DFT results

At the r2SCAN+rVV10 level, K$_2$SbNbO$_6$ (space group Pm) (remark: doubtful: it includes the strain energy of another functional's geometry) shows an E$_f$ of -2.3 eV/atom. According to DFT (PBEsol), Rb3GaO3 (space group C2/m) has a Rb-site bond distance averaged over the first neighbor shell of 2.937 Å. At the rVV10 level, SnO (space group Pmn21) (at 1 GPa) shows a calculated minimum vertical band gap of 1.943 eV. In experiments on SnO (P4/nmm) at ambient pressure, the smallest direct gap is 2.5 eV. According to PBE0, rock-salt yttrium nitride (space group Fm-3m) ((001) plane strained biaxially by -1.6%) has a calculated minimum vertical band gap of 2.197 eV. Experiment gives unstrained YN (Fm-3m) a smallest direct gap of 1.45 eV (powder, optical absorption edge). At the PBE0@PBE level, In$_2$SeS (space group P-6m2) ((0001) plane strained biaxially by -0.75%) shows a calculated band gap E$_g$ of 2.0 eV. At the DFT (PBE) level, WZ aluminum arsenide shows a minimum optical phonon frequency ω$_{min}$ at the Γ point (imaginary modes negative) of 70.87 cm⁻¹ and a mean electronic dielectric constant ε$_∞$ of 9.444. When AlAs (F-43m) is measured, the electronic permittivity is 8.16 (300 K). At the DFT (PBEsol) level, Ag2HgGe (space group F-43m) shows a volume of 19 A^3/atom. According to GFN1-xTB (tight binding), TaNbW2Se8 (space group Pmm2) (+1.6% biaxial strain in the (010) plane) has a D(E) averaged from about 0.4 eV below to about 0.4 eV above E$_F$ of 0.455 states/eV per atom, an elastic strain energy of 4.882 meV/atom and an average of the two in-plane principal stresses (tension taken as positive) of 2.570 GPa. According to PBE+D3(BJ), Al4TeSeS2 (space group P3m1) (-0.75% uniaxial strain parallel to [1-100]) has a volume of 24 A^3/atom. At the PET-OMat-S (machine-learned potential) level, Ba (space group Im-3m) shows a volume of 64 A^3/atom. In the lab, it shows a volume of 62.50 Å³/atom (5 K, diffraction). According to DFT (PBEsol), ZrGeSi2O8 (space group P1) has an electron effective mass of 0.75 m_e. According to DFT-LDA, Sn$_3$GeO$_4$ (space group P2$_1$) ((010) plane strained biaxially by -3%) has an electron effective mass of 0.30 m_e. According to DFT (PBE), Mn$_6$SnGeC$_2$ (space group P4/mmm) (ε_[001] = +1%, uniaxial) has a D(E) averaged from about 0.2 eV below to about 0.2 eV above E$_F$ of 0.771 states/eV per atom, a spin polarization around the Fermi energy of -38.65 %, a maximum site-projected spin moment of 1.366 μB, an elastic strain energy of 1.289 meV/atom and an axial stress under uniaxial loading (tensile positive) of 3.441 GPa. According to BLYP+U, ReO3-type molybdenum(VI) oxide (space group Pm-3m) (at the lattice parameters of ReO$_3$) has a calculated minimum vertical band gap of 1.303 eV. Experimentally, MoO3 (orthorhombic alpha-MoO3, Pnma) has a smallest direct gap of 3.2 eV (nanostructure, diffuse reflectance spectroscopy). At the r2SCAN meta-GGA level, NaLiSc2Hf4O12 (space group Pm) shows an E$_f$ of -3.6 eV/atom. At the DFT (PBE) level, Ba$_2$Pd$_4$PAs$_3$ (space group P4mm) ((110) plane strained biaxially by +1%) shows a volume of 23 A^3/atom. According to PET-OMat-S (machine-learned potential), Ti$_2$CN (space group P-3m1) has an E$_f$ of -1.3 eV/atom. At the PBE0@PBE level, HZO (HfZrO$_4$) (space group I4$_1$/a) shows a calculated minimum vertical band gap of 7.038 eV. At the DFT (PBE) level, TaCo$_2$Ni (space group Pmm2) shows an E$_f$ of -0.1 eV/atom. At the PBE+U level, LiEuSb (space group Pnma) shows a maximum site-projected spin moment of 6.740 μB. At the DFT (PBEsol) level, Pt$_2$GeSi (space group P2$_1$/m) shows a shortest Pt–neighbor distance in the first coordination shell of 2.403 Å and a distance from platinum to the furthest atom in its first coordination sphere of 3.074 Å. At the MACE-MPA-0 (machine-learned potential) level, rock-salt potassium hydride shows a bulk modulus B$_0$ of 21 GPa. As measured, KH (Fm-3m) has a bulk modulus of 15.6 GPa (powder, high-pressure X-ray diffraction). At the PET-OMAD-S (machine-learned potential) level, Ga$_2$Al$_2$PAs$_3$ (space group P-4m2) shows a volume of 22 A^3/atom. At the DFT (PBE) level, Ta$_3$Sn (space group Pm-3n) ((001) plane strained biaxially by +1.2%) shows a volume of 19 A^3/atom. Experiment gives unstrained Ta3Sn (Pm-3n) a volume of 18.36 Å³/atom (diffraction). At the DFT (PBEsol) level, Sc$_3$In$_3$GaN$_7$ (space group R3m) ((0001) plane strained biaxially by +1.5%) shows an electron effective mass of 0.30 m_e. At the HSE06 hybrid DFT level, B20 cobalt monogermanide (space group P2$_1$3) shows a calculated band gap E$_g$ of 0.0 eV. In experiments on it, the band gap is 0 eV (metallic, no gap). At the DFT (PBEsol) level, BeS$_2$ (space group Cccm) ((001) plane strained biaxially by +4.5%) (remark: without LO-TO splitting) shows an ω$_{max}$(Γ) of 694 cm⁻¹. According to PBE+U, Ag$_2$NiAlF$_7$ (space group Imma) has a maximum site-projected spin moment of 1.850 μB. At the DFT-LDA level, In$_3$Te$_4$ (space group R-3m) ((0001) plane strained biaxially by +2.4%) shows a volume of 30 A^3/atom. At the HSE06 hybrid DFT level, Mg$_2$Zn$_2$S$_3$Se (space group Pm) shows a calculated minimum vertical band gap of 3.103 eV. At the rev-vdW-DF2 level, ZnSn2GeO4 (space group Cm) shows a mass per unit volume of 5.527 g/cm3, a mean nearest-neighbour distance of 2.053 Å, a unit-cell parameter a of 5.432 Å, a unit cell dimension b of 5.412 Å, a lattice parameter c of 9.316 Å and a β (conventional cell) of 105.4 °. At the DFT (PBEsol) level, GaAlAsSb (space group P3m1) shows a G$_{Hill}$ of 34.04 GPa, an aggregate Young's modulus Y (VRH) of 86.02 GPa, a c$_{11}$ of 111.7 GPa, a c$_{12}$ of 40.63 GPa and a c$_{13}$ of 28.13 GPa.